| Formula | Space group | Case | experiment | Theory | Remark | Result |
|---|---|---|---|---|---|---|
| Mg3HgSe2Te2 | Pmmm | - | - | DFT (r2SCAN) | - | cell volume per atom 24.4 Å^3/atom |
| HfZrSnSe6 | P3m1 | - | - | GLLB-SC | - | computed band gap E_g 0.77 eV |
| Y6ScAlN8 | P2/m | ε_[100] = +1.5%, uniaxial | - | DFT-PBEsol | - | longest Sc bond length in the first coordination shell 2.361 Å; mean strain normal to the load axis -0.333 % |
| RuPtInSb | Cm | -1.2% biaxial strain in the (001) plane | - | DFT (r2SCAN) | - | longest In bond length in the first coordination shell 2.745 Å; ε_⊥ (normal to the (001) plane) 0.965 % |
| Pd3Cu3Sn2 | R-3m | - | - | DFT-PBE | - | cell volume per atom 15.5 Å^3/atom |
| YSc2InN4 | I-4m2 | -3% uniaxial strain along [110], other dimensions held | - | PET-OMat-S (machine-learned potential) | - | strain energy 12.32 meV per atom; applied uniaxial stress (σ > 0 for tension) -10.70 GPa |
| SnS | Fm-3m | in the unit cell of SnSe | unstrained SnS (Pnma): longitudinal speed of sound = 3715 m/s (ultrasonic pulse echo), transverse speed of sound = 1701 m/s (ultrasonic pulse echo); unstrained SnS (orthorhombic, Pnma): Debye temperature = 270 K (80 K) | DFT-PBE | - | longitudinal sound velocity v_l (polycrystalline) 3.869 km/s; v_t (polycrystal) 2.373 km/s; Debye temperature from elastic constants 256.2 K |
| NbW2MoSe8 | Pmm2 | +3% uniaxial strain along [001] | - | PBE+D3(BJ) | - | strain energy 8.991 meV per atom; applied uniaxial stress (σ > 0 for tension) 4.780 GPa |
| kesterite-type Cu2ZnGeSe4 | - | (001)-plane biaxial strain: -0.75% | unstrained Cu2ZnGeSe4 (I-42m): volume = 21.73 Å³/atom (diffraction) | DFT-PBEsol | - | cell volume per atom 21.4 Å^3/atom |
| CoPd3Ge2Si2 | Pm | at 9 GPa | - | PET-OMat-S (machine-learned potential) | - | cell volume per atom 14.1 Å^3/atom |
| LuNi2Ge2 | I4/mmm | - | - | DFT (r2SCAN) | - | density of states within about 0.2 eV of the Fermi energy 0.603 states/eV per atom |
| Ba3CoVO7 | Aea2 | - | - | DFT (r2SCAN) | - | magnetic moment 0.00 μB per atom |
| AuAgSn2 | P-3m1 | - | - | vdW-DF-cx | - | cell volume per atom 23.2 Å^3/atom |
| tetragonal SrHfO3 | I4/mcm | - | SrHfO3 (orthorhombic perovskite, Pnma): static permittivity = 26.2 (300 K, parallel-plate capacitance) | DFT-PBEsol | - | ε_s 34.9 |
| LiFePO4 | Pnma | - | - | PBE0 | not the ground state | computed band gap E_g 4.89 eV |
| VSe2 | P-3m1 | - | - | PBE+D3(BJ) | - | cell volume per atom 18.8 Å^3/atom |
| CuPt-ordered GaAlAs2 | R3m | - | - | GLLB-SC | - | m_e* 0.08 m₀ |
| L10 FePd | - | - | ordered moment = 3.01 μB (for Fe, extrapolated from room temperature to 0 K, by neutron diffraction) | DFT-PBEsol | - | density of states within about 0.2 eV of the Fermi energy 0.638 states/eV per atom; mean magnitude of the group velocity on the Fermi surface 4.814 10⁵ m/s; spin polarisation near the Fermi level -56.49 %; largest atomic spin magnetic moment 2.886 Bohr magnetons |
| SnGe3Si2N8 | Pm | (001)-plane biaxial strain: +2.4% | - | mBJ | - | computed minimum direct band gap 3.419 eV |
| MnFeP2 | Cm | - | - | DFT-PBEsol | - | density of states within about 0.4 eV of the Fermi energy 0.736 states/eV per atom; spin polarisation near the Fermi level -13.07 %; largest atomic spin magnetic moment 0.604 Bohr magnetons; total-energy difference E − E(ordered Pmn21) 4.520 meV per atom |
| CrNbF6 | I4/mmm | (001)-plane biaxial strain: +3% | unstrained CrNbF6 (I4/mmm): volume = 16.22 Å³/atom (293 K, diffraction) | PBE+U | - | cell volume per atom 18.8 Å^3/atom |
| LaScY2O6 | R3 | - | - | r2SCAN+rVV10 | doubtful: it includes the strain energy of another functional's geometry | enthalpy of formation -3.86 eV/atom |
| Sn2GeSi | Pmm2 | (001)-plane biaxial strain: -1% | - | DFT-PBE | doubtful | density of states within about 0.2 eV of the Fermi energy 0.055 states/eV per atom |
| K2NaCl3 | I4/mmm | (001)-plane biaxial strain: -3% | - | GW (G₀W₀@PBE) | - | computed minimum direct band gap 7.839 eV |